{"compound": "(110) HfGe2 surface", "space_group": "Pmmn", "method": "DFT-r2SCAN", "E_vac − E_F [eV]": 4.20}
{"compound": "BiHf8Zr7O32", "space_group": "Cm", "method": "DFT-HSE06", "computed bandgap energy [eV]": 2.63}
{"compound": "(100) Pt2AlGe surface", "space_group": "P2_1/c", "system": "slab: large", "method": "BEEF-vdW, on RPBE's structures", "ΔE_ads of H* (DFT, BEEF-vdW) [eV]": -0.05, "adsorption energy ΔE_ads of CO calculated with the BEEF-vdW functional [eV]": -0.43, "difference in adsorption energies (H minus CO) at the BEEF-vdW level [eV]": 0.38}
{"compound": "TiSn2O6", "space_group": "Pbcn", "method": "DFT-HSE06", "formation energy per atom [eV atom⁻¹]": -2.16}
{"compound": "Ga2P2HF", "space_group": "Pmn2_1", "method": "r2SCAN+rVV10", "computed bandgap energy [eV]": 2.32}
{"compound": "La2WO6", "space_group": "P212121", "method": "DFT-r2SCAN", "high-frequency dielectric constant": 4.29, "wavenumber of the lowest optical phonon at the Γ point [cm-1]": 39, "highest zone-centre vibrational frequency including the LO shift [cm-1]": 851}
{"compound": "Ge2P2Se6", "space_group": "R-3", "system": "interstitial hydrogen atom (H_i)", "method": "r2SCAN+rVV10, against HSE06's band edges", "defect donor level below the conduction band edge [eV]": 1.24, "energy of the defect's acceptor level (E_VBM = 0) [eV]": 0.32, "depth ΔE of the deepest defect level from the closer of E_c and E_v [eV]": 0.32, "formation energy of H_i⁺ at the VBM relative to H2 gas [eV]": 1.01}
{"compound": "Ir8As8Te3Se5", "space_group": "P1", "method": "r2SCAN+rVV10", "formation energy per atom [eV atom⁻¹]": -0.57}
{"compound": "Gd8Hf8O27", "space_group": "P-4m2", "method": "DFT-HSE06", "computed band gap with SOC [eV]": 1.49}
{"compound": "chalcopyrite CuBSe2", "system": "arsenic at the selenium position (AsSe)", "method": "the study of a defect (r2SCAN, against HSE06's band edges)", "defect formation energy E_f (E_F at midgap, most favorable chemical potentials) [eV]": 0.37}
{"compound": "(110) Cu2Mn3(AsO4)3 surface", "space_group": "C2/c", "system": "on: cation", "method": "r2SCAN+U", "CO adsorption energy at a metal or metalloid cation site [eV]": -0.63, "H2O adsorption energy at a metal or metalloid cation site [eV]": -1.04, "adsorption energy difference (CO minus H2O) at a metal or metalloid cation site [eV]": 0.41}
{"compound": "Ti3VC3N", "space_group": "I4_132", "method": "DFT-PBEsol", "shear modulus [GPa]": 213, "tensile modulus [GPa]": 513}
{"compound": "BaLa3S4", "space_group": "P6_3/mmc", "method": "r2SCAN+rVV10", "formation energy per atom [eV atom⁻¹]": -2.44}
{"compound": "K3TlNbO3F3", "space_group": "I4mm", "method": "r2SCAN+rVV10", "D_calc [g/cm3]": 4.56, "ΔE vs. competing phases [meV per atom]": 29, "crystal binding energy relative to isolated atoms [eV atom⁻¹]": 4.78}
{"compound": "wolframite-type NiMoO4", "method": "DFT-r2SCAN", "largest atomic magnetic moment [Bohr magnetons]": 1.60, "magnetization [T]": 0.00, "energy change from FM to the most stable non-FM ordering [meV per magnetic atom]": -22, "lab value": "NiMoO4 (C2/m): ordered moment 1.45 μB (for Ni, 1.5 K, neutron powder diffraction)"}
{"compound": "Al2S3", "space_group": "P321", "method": "vdW-DF3-opt2", "volume [Å³/atom]": 20.3}
{"compound": "LuScO3", "space_group": "Ibca", "method": "DFT-r2SCAN", "bulk elastic modulus [GPa]": 171}
{"compound": "beta-NaGaO2", "system": "start: r²SCAN", "method": "G0W0 from r2SCAN", "lowest direct QP gap from one-shot GW starting from r2SCAN [eV]": 5.79, "difference between the direct and fundamental band gaps (G0W0 from r2SCAN) [eV]": 0.00}
{"compound": "CsTh2As2P", "space_group": "P3m1", "method": "r2SCAN+rVV10", "bulk elastic modulus [GPa]": 53}
{"compound": "Cu7NiO8", "space_group": "P4/mmm", "method": "r2SCAN+U", "bulk elastic modulus [GPa]": 127}
{"compound": "GdCd7Zn8AsTe7Se8", "space_group": "Cm", "method": "DFT-HSE06", "computed direct band gap [eV]": 1.78}
{"compound": "Li3Pd2H3", "space_group": "I4/mmm", "method": "DFT-r2SCAN", "mean specific surface energy of the Wulff polyhedron [J/m^2]": 0.53, "surface area fraction of the dominant form on the equilibrium crystal shape [%]": 44, "flatness of the minimum-surface-energy crystal shape": 1.91, "elongation of the equilibrium morphology": 1, "degree of sphericity of the equilibrium crystal habit": 0.83, "formation energy of a 5 nm nanoparticle [eV atom⁻¹]": -0.381}
{"compound": "Ag2TiTeO6", "space_group": "R3", "method": "DFT-HSE06", "computed direct band gap [eV]": 2.48}
{"compound": "Ti4Au3N2", "space_group": "P63/mmc", "method": "DFT-r2SCAN", "net spin moment [μ_B/atom]": 0.00}
{"compound": "CaTe", "space_group": "P6_3/mmc", "method": "r2SCAN+rVV10", "formation energy per atom [eV atom⁻¹]": -1.91, "lab value": "CaTe (NaCl type, Fm-3m): formation enthalpy -65 kcal/mol (298 K)"}
{"compound": "Pr3NiCl3", "space_group": "I4_132", "method": "r2SCAN+rVV10", "D_calc [g/cm3]": 5.05, "ΔE vs. competing phases [meV per atom]": -9, "total DOS at the Fermi energy [per eV per atom]": 0.57}
{"compound": "(010) ZrGa2Ge surface", "space_group": "Cmcm", "method": "DFT-r2SCAN", "E_vac − E_F [eV]": 4.98}
{"compound": "Cu11O12", "space_group": "C2/m", "method": "r2SCANh", "remark": "the magnetic order is undecided", "largest atomic magnetic moment [Bohr magnetons]": 0.67, "magnetization [T]": 0.00}
{"compound": "ZnInAlSnN4", "space_group": "Pc", "system": "N vacancy", "method": "a hydrogen-like model (on r2SCAN's band mass)", "remark": "a hydrogen-like estimate", "DD-RSH-CAM donor transition level below the conduction band minimum [eV]": 0.02}
{"compound": "Sc2Se2S", "space_group": "C2/m", "method": "DFT-r2SCAN", "net spin moment [μ_B/atom]": 0.00}
{"compound": "BaBAsO5", "space_group": "P3_121", "system": "carriers: electrons", "method": "HSE06 with spin-orbit coupling where it matters, at 300 K", "density of states effective mass for electrons m_de with the HSE06 hybrid functional [m0]": 0.51}
{"compound": "NaBa2Cr4P4", "space_group": "I4mm", "method": "r2SCAN+rVV10", "computed bandgap energy [eV]": 0.00}